Task: estimate the DFT (LDA) result for SiO2 (space group R32).
Answer: calculated direct band gap 7.236 eV
Experimentally, SiO2 (P42/mnm) has an optical gap of 8.75 eV (single crystal, 290 K, optical absorption threshold).